{"formula": "trigonal MgMn3SSe3", "sg": "P3m1", "xc": "WC", "largest local spin magnetic moment μ_spin [μ_B]": 4.260}
{"formula": "BaPrAlO4", "sg": "I4mm", "xc": "GGA-PBEsol", "largest local spin magnetic moment μ_spin [μ_B]": 1.901}
{"formula": "trigonal CrMo4Ni intermetallic", "sg": "P3m1", "xc": "GGA-PBEsol", "remark": "doubtful", "largest local spin magnetic moment μ_spin [μ_B]": 0.146}
{"formula": "tetragonal yttrium cobalt oxide Y2Co2O5", "sg": "P4_2/m", "xc": "HSE12s", "largest local spin magnetic moment μ_spin [μ_B]": 1.038}
{"formula": "rosiaite-type NiSb2O6", "sg": "P-31m", "expt.": "NiSb2O6 (P42/mnm): ordered moment = 1.6 μB (for Ni, 1.5 K, neutron powder diffraction)", "xc": "HSE", "largest local spin magnetic moment μ_spin [μ_B]": 1.775}
{"formula": "tetragonal Cs2FeBrF6", "sg": "I4/mmm", "case": "-1.2% uniaxial strain parallel to [110]", "xc": "LDA+U", "largest local spin magnetic moment μ_spin [μ_B]": 4.150, "strain energy [meV/atom]": 0.546, "applied uniaxial stress (σ > 0 for tension) [GPa]": -0.791}
{"formula": "cubic magnesium manganese fluoride MgMnF6", "sg": "Fm-3m", "case": "AFM ↑↓↑↓", "xc": "PBEsol+U", "largest local spin magnetic moment μ_spin [μ_B]": 2.873, "energy relative to the ferromagnetically initialized state [meV per Mn atom]": -2.087}
{"formula": "trigonal titanium vanadium tin sulfide TiVSn2S8", "sg": "P-3m1", "xc": "HSE06+D3(BJ)", "largest local spin magnetic moment μ_spin [μ_B]": 1.149}
{"formula": "trigonal BaCrPO6", "sg": "P312", "case": "with the lattice vectors of BaMoPO6", "xc": "SCAN", "largest local spin magnetic moment μ_spin [μ_B]": 1.216}
{"formula": "monoclinic manganese mercury fluoride MnHgF2", "sg": "C2/m", "case": "biaxial ε_∥ = +2%, (001) plane", "xc": "r²SCAN", "largest local spin magnetic moment μ_spin [μ_B]": 4.615}
{"formula": "tetragonal MnReIr8 intermetallic", "sg": "P4/m", "case": "magnetic ordering: 120° spiral", "xc": "r²SCAN", "largest local spin magnetic moment μ_spin [μ_B]": 3.607}
{"formula": "infinite-layer YNiO2", "sg": "P4/mmm", "xc": "GGA-PBEsol", "remark": "doubtful", "largest local spin magnetic moment μ_spin [μ_B]": 0.131}
{"formula": "cubic barium plutonium oxide BaPuO3", "sg": "Pm-3m", "xc": "r²SCAN", "largest local spin magnetic moment μ_spin [μ_B]": 4.136}
{"formula": "Ba2UMnS6", "sg": "Fm-3m", "case": "+1% uniaxial strain along [110]", "xc": "r²SCAN", "largest local spin magnetic moment μ_spin [μ_B]": 4.168, "strain energy [meV/atom]": 0.531, "applied uniaxial stress (σ > 0 for tension) [GPa]": 0.712}
{"formula": "monoclinic calcium cobalt oxide Ca2Co2O5", "sg": "Cc", "xc": "PBE+U", "largest local spin magnetic moment μ_spin [μ_B]": 2.940}
{"formula": "monoclinic sodium aluminum nickel oxide Na2AlNiO4", "sg": "P2/m", "case": "at p = 2 GPa", "xc": "r²SCAN", "remark": "not the ground state", "largest local spin magnetic moment μ_spin [μ_B]": 0.896}